When scheelite-type BaMoO4 in I41/a is calculated with BEEF-vdW, the cell parameter a is 5.689 Å and the unit-cell edge length c is 13.087 Å. In the lab, BaMoO4 (I41/a) shows a = 5.56, c = 12.76 Å (scheelite).

When AuIn2 in Fm-3m is calculated with r2SCAN0, the formation enthalpy is -0.34 eV/atom. As measured, it has a formation enthalpy of -0.26 eV/atom (298.15 K).

We ran PBEsol on Ba2CuTeO6 in C2/m and found that its mean atomic volume is 14.1 Å³/atom. Experimentally, Ba2CuTeO6 (I4/m) has a volume of 13.50 Å³/atom (diffraction).

When rock-salt rubidium iodide in Fm-3m is calculated with HSE06, the static relative permittivity is 5.4. Experiment gives it a static permittivity of 5 (NaCl structure, 350 K).

When c-boron monoarsenide is calculated with AM05, the calculated VBM–CBM gap is 1.12 eV. Measurements on it find a band gap of 1.83 eV (zincblende, single crystal, UV-Vis transmission).

When Sr3Ga3TaSi2O14 in P321 is calculated with r2SCAN, the formation enthalpy is -2.92 eV/atom.

When calcite calcium carbonate in R-3c is calculated with PBE, the single-crystal elastic constant C33 is 82.5 GPa, the single-crystal elastic constant C44 is 31.5 GPa and the single-crystal elastic constant C66 is 43.7 GPa. Experimentally, it has a C33 of 84.3 GPa (calcite, single crystal), a C44 of 34.1 GPa (calcite, single crystal) and a C66 of 43.3 GPa (calcite, single crystal).

When ytterbium(III) phosphate in I4_1/amd is calculated with r2SCAN+D4 (remark: in its own antiferromagnetic order), the total magnetic moment per atom is 0.00 μB per atom.